Calculated properties

| crystal | symmetry | system | experiment | theory | remark | result |
|---|---|---|---|---|---|---|
| Y2ScIrAl3Sn2 | Amm2 | constrained to the Y2ScIrGa3Sn2 lattice | - | r2SCAN | - | density of states within about 0.2 eV of the Fermi level 0.268 states/eV per atom |
| Ti2FeCu9 | P4/mmm | - | - | r2SCAN | doubtful | lowest optical phonon at the zone centre (negative if imaginary) -208.1 cm⁻¹ |
| Ni9AuSn2 | P4/mmm | - | - | PBEsol | - | volume 12.3 Å³ per atom |
| Ti6In2N | P-3m1 | - | - | HSE03 | - | theoretical band gap 0.00 eV |
| AuGaBrI3 | P1 | - | - | rVV10 | - | mean electron mass 0.33 electron masses |
| Mg2ScMoO6 | C2/m | - | - | MACE-MPA-0 (machine-learned potential) | - | bulk modulus 157 GPa |
| ZnHg2STe2 | P3m1 | - | - | SG4 | - | elastic constant C44 13.89 GPa; Poisson's ratio (Hill average) 0.366; longitudinal speed of sound in a polycrystal 2.988 km/s; transverse speed of sound in a polycrystal 1.372 km/s; elastic Debye temperature 149.5 K |
| K2LiBi | Cmcm | - | - | PET-MAD-S 1.6 (machine-learned potential) | - | energy of formation -0.55 eV per atom |
| MgPbSnSe3 | P3m1 | - | - | PBEsol | - | lowest optical phonon at the zone centre (negative if imaginary) 55.80 cm⁻¹ |
| Co5SnAs2 | Immm | - | - | HSE06 | doubtful | energy of formation -0.07 eV per atom |
| Ag4Ga | I-42m | - | - | PBEsol | - | density of states within about 0.2 eV of the Fermi level 0.416 states/eV per atom |
| AgGa3As2Te2 | P-4m2 | - | - | r2SCAN | doubtful: the gap is so narrow that the bands may be inverted | hole mass (harmonic mean over directions) 0.087 m_e |
| Li9NSe3 | Pm-3m | on the lattice of Li9NS3 | - | r2SCAN | - | theoretical band gap 2.70 eV |
| ordered Ga0.625Al0.375P | Amm2 | uniaxial strain ε = -3% along [001] | - | HSE06 | - | theoretical band gap 1.98 eV |
| α′-Ag3In | - | - | a = 4.144 Å (diffraction) | r2SCAN | - | lattice constant a 4.187 Å; density 9.916 g/cm³; mean distance to the nearest neighbour 2.961 Å; shortest distance from Ag to its first shell of neighbours 2.961 Å; longest distance from Ag to its first shell of neighbours 2.961 Å |
| ordered Hf0.4Zr0.6N | I4/mmm | - | - | SCAN | - | density of states within about 0.2 eV of the Fermi level 0.313 states/eV per atom |